Calculated properties

Crystal  Space group  System  Theory  Remark  ΔH_f [eV/atom]  lab value
intermetallic Ti₂CrCo  P4/mmm, tetragonal  -  RPA@PBEsol  doubtful: it includes the strain energy of another functional's geometry  -0.2  -
magnesium cadmium scandium oxide MgCdSc₄O₂  R-3m, rhombohedral  (1,1) superlattice  MS-PBEl  doubtful: it includes the strain energy of another functional's geometry  -1.5  -
V4Cr  R-3m  -  vdW-DF-cx  doubtful: it includes the strain energy of another functional's geometry  0.0  -
yttrium indium nitride YInN  P3m1, trigonal  (2,2) superlattice  LAK  doubtful: it includes the strain energy of another functional's geometry  -0.6  -
niobium tungsten boride NbWB₄  R3m, rhombohedral  (1,1) superlattice  r2SCAN meta-GGA  -  -0.5  -
Ca2Mg4Se3S3  P2/c  2 + 2 superlattice  PET-OMat-S+D3(BJ) (machine-learned potential)  -  -1.7  -
HfVSe₂S₂  P3m1, trigonal  (4,4) superlattice  DFT-LDA  doubtful: it includes the strain energy of another functional's geometry  -1.1  -
M'-YTaO4  P2/c  -  DFT (PBEsol)  -  -3.4  formation enthalpy = -2067 kJ/mol, or -3.571 eV/atom (M' monoclinic, powder, 298 K, oxide melt solution calorimetry with literature oxide enthalpies)
KNaNbCl₂Br₄  Cm, monoclinic  (1,1) superlattice  DFT (PBEsol)  -  -1.4  -
AgAlGaS3Br  Pm  2 + 2 superlattice  HSE06 hybrid DFT  -  -0.9  -
lithium thallium chloride LiTlCl₄  C2/m, monoclinic  -  HSE06+D3(BJ)  -  -1.2  -
Sr₂Ag₂Pd₂ZnGe₃  P2, monoclinic  (2,2) superlattice  r2SCAN meta-GGA  -  -0.5  -